{"compound": "TiOF2", "space_group": "P-6m2", "system": "element: K", "method": "r2SCAN", "size of the change of volume for each K atom added [Å³]": 3.3, "mean voltage of filling it with K [V]": 2.75, "capacity on filling it with K [mAh/g]": 78}
{"compound": "β-MoSi2", "space_group": "#180", "method": "PBE", "density [g/cm³]": 6.22, "energy above competing phases [meV/atom]": 27, "cohesive energy [eV/atom]": 5.61, "measured": "density = 6.29 g/cm³ (C40, hexagonal, X-ray)"}
{"compound": "Ag5Pb2O6", "space_group": "#162", "method": "r2SCAN", "volume [Å³ per atom]": 15.2, "measured": "volume = 15.03 Å³/atom (diffraction)"}
{"compound": "NaReO4", "space_group": "#141", "method": "optB86b-vdW", "density [g/cm³]": 4.87, "measured": "NaReO4 (I41/a): density = 5.24 g/cm³"}
{"compound": "PbCu(OH)4·H2O", "space_group": "P1", "method": "r2SCAN", "energy of formation [eV per atom]": -0.99}
{"compound": "stannite-type CuZn2GaS4", "method": "HSE06", "computed least direct gap [eV]": 2.69}
{"compound": "RbKTiSe3", "space_group": "#63", "method": "r²SCAN+rVV10", "volume [Å³ per atom]": 34.5}
{"compound": "Ra3Fe2O7", "space_group": "Ccce", "method": "r²SCAN+U fit to orders", "magnon bandwidth by the fit to orders [meV]": 96, "Curie-Weiss temperature by the fit to orders [K]": 341}